First-principles data

[GLLB-SC] SnGe4Te5 in Cm, +2.4% equibiaxial strain in (001): CBM effective mass = 0.22 m_e
[PBEsol] ZnMgO2 in P3m1, +1% equibiaxial strain in (0001) (remark: doubtful): hole eff. mass (directional harmonic avg.) = 0.726 m_e
[PBE] WTe2, sheet: IP = 4.69 eV
[PBE] Ta2Sb in P63/mmc: formation energy = 0.26 eV/atom
[PBEsol] Ba3LaTa3O12 in R3m: formation energy = -3.14 eV/atom
[GFN1-xTB (tight binding)] WMo2S4Se2 in P3m1 (remark: doubtful: it relaxed to a cell whose proportions differ from the given one's by over 8%): hole eff. mass (directional harmonic avg.) = 0.715 m_e
[PET-MAD-S 1.6 (machine-learned potential)] δ′-Ti2N in I4_1/amd, +1.6% equibiaxial strain in (001): strain energy E_s = 7.676 meV per atom, mean in-plane stress σ_∥ (positive = tensile) = 5.921 GPa
[r²SCAN+SOC] Ti2CN in P4/mmm: calculated band gap = 0.00 eV
[PBEsol] GaAlO3 in R3m, -1% biaxial strain in the (0001) plane: relative change in the (0001) interplanar spacing = 0.572 %
[PBE] AgRu3Nb2 in R-3m, at the lattice parameters of Nb2Co3Ag: density of states within about 0.2 eV of the Fermi energy = 1.534 states/eV per atom
[r2SCAN] AgLaO2 in R-3m, under uniaxial strain of +2% in the [0001] direction: lowest optical phonon frequency at Γ (imaginary shown as negative) = 84.46 1/cm
[rVV10] ZrSe2 in Fm-3m: mean atomic volume = 24.5 A^3/atom
[PBE] TiCo2Pd in P4mm: total magnetic moment per atom = 0.86 Bohr magnetons per atom
[TASK] Al2PSb in R3m, at a pressure of 2 GPa: calculated band gap = 1.23 eV
[PBEsol] SrTi2GeO6 in P4/mmm: lowest optical phonon frequency at Γ (imaginary shown as negative) = -200.3 1/cm
[PBEsol] L12 PtFe3: total magnetic moment per atom = 1.97 Bohr magnetons per atom [lab value: Fe0.75Pt0.25 (alloy, Fm-3m): saturation moment per atom = 2.2 μB (magnetization)]